BaW2O7 (I4/mmm) was studied in r2SCAN, where its ΔHf equals -2.47 eV atom⁻¹.
SrMn2ScAsO3 (I4mm) was studied in r2SCAN, where its ΔHf equals -2.30 eV atom⁻¹.
Within r2SCAN, VWSi₂ (Pm) is found to have a ΔHf of -0.38 eV atom⁻¹.
Within r2SCAN, Ta₃Mo₃C (P2₁/m) is found to have a ΔHf of -0.30 eV atom⁻¹.
Co₂GaF₇ (P1̄) was studied in r2SCAN+U, where its ΔHf equals -2.57 eV atom⁻¹.
TiSb2 (I4/mcm) was studied in r2SCAN+D4, where its ΔHf equals -0.45 eV atom⁻¹.
CaNiO₂ (R3̄m) was studied in r2SCAN+U, where its ΔHf equals -2.21 eV atom⁻¹.
Na4WSe4S (P212121) was studied in r2SCAN, where its ΔHf equals -0.96 eV atom⁻¹.
Within r2SCAN, Al(AsF6)F2 (C2/m) is found to have a ΔHf of -2.84 eV atom⁻¹.
NaCdAs (P6₃mc) was studied in r2SCAN, where its ΔHf equals -0.49 eV atom⁻¹.
In9B (P-3m1) was studied in r2SCAN, where its ΔHf equals 0.04 eV atom⁻¹.
SrIn₂WTe₆ (P1) was studied in r2SCAN, where its ΔHf equals -0.64 eV atom⁻¹.
LaYCo2C2 (P-4m2) was studied in r2SCAN, where its ΔHf equals -0.29 eV atom⁻¹.
Within r2SCAN+U, Li₂Mn₃SiO₆ (P31m) is found to have a ΔHf of -2.35 eV atom⁻¹.
Cu₃ZnO₄ (P4̄3n) was studied in r2SCAN+rVV10, where its ΔHf equals -0.97 eV atom⁻¹.
Ba₂MnTaO₆ (I4/mmm) was studied in HSE06, where its ΔHf equals -2.83 eV atom⁻¹.
Within r2SCAN+U, cubic CsFeO₂ is found to have a ΔHf of -1.76 eV atom⁻¹.
ScSiTe₃ (R3̄) was studied in r2SCAN, where its ΔHf equals -0.81 eV atom⁻¹.
Al₂WO₆ (Pbcn) was studied in r2SCAN, where its ΔHf equals -2.84 eV atom⁻¹.
Within r2SCAN, ZnInGeN3 (P21) is found to have a ΔHf of -0.22 eV atom⁻¹.
Within r2SCAN, CoInSn₂ (Cmmm) is found to have a ΔHf of 0.05 eV atom⁻¹.
Within r2SCAN, beta-Si₃N₄ is found to have a ΔHf of -1.28 eV atom⁻¹. Measurements on it find a formation enthalpy of -1.226 eV/atom (powder, 298.15 K, fluorine combustion calorimetry).
Within r2SCAN+rVV10, AlSnO₂ (P2₁/c) is found to have a ΔHf of -2.40 eV atom⁻¹.
ZrTa₂O₆ (P2₁/c) was studied in r2SCAN, where its ΔHf equals -3.12 eV atom⁻¹.
Ni₂C (P3̄m1) was studied in r2SCAN, where its ΔHf equals 0.03 eV atom⁻¹.
LaMnHfO₅ (C2) was studied in r2SCAN+U, where its ΔHf equals -3.21 eV atom⁻¹.
CuSc2TeO6 (Cm) was studied in r2SCAN+rVV10, where its ΔHf equals -2.39 eV atom⁻¹.
CoHfSnO₆ (P6₃22) was studied in r2SCAN+U+rVV10, where its ΔHf equals -2.08 eV atom⁻¹.
Within r2SCAN, Nb₈C (P2₁) is found to have a ΔHf of -0.17 eV atom⁻¹.
LiInSnP₂S (Pca2₁) was studied in r2SCAN, where its ΔHf equals -0.56 eV atom⁻¹.
Within r2SCAN, Ca₃Y₂Sb₄ (Pna2₁) is found to have a ΔHf of -1.29 eV atom⁻¹.
ordered Ge₀.₇₅Si₀.₂₅O₂ (C2/m) was studied in r2SCAN, where its ΔHf equals -2.07 eV atom⁻¹.